Q: What does r2SCAN+SOC give for SrMg3La2 (P4/mmm, tetragonal)?
A: The mean atomic volume is 33.3 Å³/atom.

Q: What does SevenNet-0+D3(BJ) (machine-learned potential) give for RbTaO3 (Cmmm)?
A: The mean atomic volume is 14.1 Å³/atom.
In experiments on RbTaO3 (C2/m), the volume is 16.53 Å³/atom (diffraction).

Task: estimate the DFT-LDA result for Nb6CN5 (P-31m, trigonal).
Answer: mean atomic volume 10.3 Å³/atom

Task: estimate the r2SCAN+D3(BJ) result for antimonselite (Sb2Se3) ((010) biaxial strain, ε = -1%).
Answer: mean atomic volume 27.3 Å³/atom
When unstrained Sb2Se3 (Pnma) is measured, the volume is 27.09 Å³/atom (diffraction).

Task: estimate the DFT (PBEsol) result for Sc4TiO8 (C2/m) (-0.75% biaxial strain in the (010) plane).
Answer: mean atomic volume 11.9 Å³/atom

Task: estimate the rVV10 result for VPtS3Te (P3m1, trigonal).
Answer: mean atomic volume 21.4 Å³/atom

Task: estimate the MS-PBEl result for CuS (Fm-3m).
Answer: mean atomic volume 14.4 Å³/atom
In the lab, CuS (P63/mmc) shows a volume of 16.97 Å³/atom (diffraction).

Task: estimate the DFT-LDA result for MgCN2 (R-3m).
Answer: mean atomic volume 7.1 Å³/atom

Q: What does PBE0-1/3+SOC give for BiTeF (P6_3mc, hexagonal)?
A: The mean atomic volume is 28.9 Å³/atom.

Task: estimate the PET-OMat-S (machine-learned potential) result for Cr2FeAl (Pmmm, orthorhombic) ((001) biaxial strain, ε = -2.4%).
Answer: mean atomic volume 11.6 Å³/atom

Q: What does GFN1-xTB (tight binding) give for TaPt8 (I4/mmm)?
A: The mean atomic volume is 16.6 Å³/atom.

Task: estimate the r2SCAN meta-GGA result for Ti3CrN4 (Pm-3m, cubic).
Answer: mean atomic volume 9.3 Å³/atom

Q: What does PET-OMAD-S (machine-learned potential) give for La10PN (P2/m)?
A: The mean atomic volume is 31.8 Å³/atom.

Q: What does SevenNet-l3i5 (machine-learned potential) give for NaLi2N9 (C2/m, monoclinic)?
A: The mean atomic volume is 12.6 Å³/atom.

Task: estimate the HSE06 hybrid DFT result for NiCoSe2 (R-3m, rhombohedral).
Answer: mean atomic volume 19.2 Å³/atom

Task: estimate the PET-MAD-S 1.6+D3(BJ) (machine-learned potential) result for LiZn2AlS4 (I-42m, tetragonal).
Answer: mean atomic volume 19.2 Å³/atom

Task: estimate the optB88-vdW result for SrMgLaIn (P4mm, tetragonal).
Answer: mean atomic volume 32.6 Å³/atom

Task: estimate the vdW-DF-cx result for ordered Mg0.25Hg0.75S (P3m1, trigonal).
Answer: mean atomic volume 25.4 Å³/atom

Q: What does MS-B86bl give for LiNO2 (Imm2, orthorhombic)?
A: The mean atomic volume is 11.1 Å³/atom.

Task: estimate the PBEsol+D3(BJ) result for Al2NP (R3m) (at 2.5 GPa).
Answer: mean atomic volume 14.3 Å³/atom

Task: estimate the DFT (PBEsol) result for TaNb2Ru (F-43m, cubic).
Answer: mean atomic volume 16.3 Å³/atom

Q: What does MACE-MPA-0 (machine-learned potential) give for In4N2PAs (R3m)?
A: The mean atomic volume is 21.2 Å³/atom.

Q: What does PET-OMAD-S (machine-learned potential) give for GeTiO4 (Pmc2_1, orthorhombic)?
A: The mean atomic volume is 13.7 Å³/atom.

Task: estimate the DFT-LDA result for PbHg3S2Te2 (Amm2).
Answer: mean atomic volume 29.2 Å³/atom

Task: estimate the MACE-MPA-0 (machine-learned potential) result for Ti5Pd (Cmmm, orthorhombic) (ε_[100] = +1%, uniaxial).
Answer: mean atomic volume 16.5 Å³/atom

Task: estimate the rVV10 result for In3Ga5Se5S3 (P3m1) (at 1 GPa).
Answer: mean atomic volume 25.4 Å³/atom

Q: What does r2SCAN+SOC give for BaZn2Ni (R3m, rhombohedral)?
A: The mean atomic volume is 22.5 Å³/atom.

Q: What does HISS give for Au2AgZn (P4/mmm, tetragonal) (external pressure of 3 GPa)?
A: The mean atomic volume is 16.2 Å³/atom.

Task: estimate the vdW-DF-cx result for ordered Ba0.5Ca0.5MgIn (P-3m1, trigonal).
Answer: mean atomic volume 30.5 Å³/atom

Task: estimate the DFT-LDA result for SrO (P6_3/mmc, hexagonal).
Answer: mean atomic volume 16.1 Å³/atom
Experimentally, SrO (Fm-3m) has a volume of 17.18 Å³/atom (diffraction).

Q: What does DFT (PBEsol) give for sphalerite-type CdTe (ε_[111] = +0.5%, uniaxial)?
A: The mean atomic volume is 34.4 Å³/atom.
In experiments on unstrained CdTe (F-43m), the volume is 34.01 Å³/atom (diffraction).

Q: What does r2SCAN meta-GGA give for GeSn6C (P3m1, trigonal) ((0001) biaxial strain, ε = -1.2%)?
A: The mean atomic volume is 28.1 Å³/atom.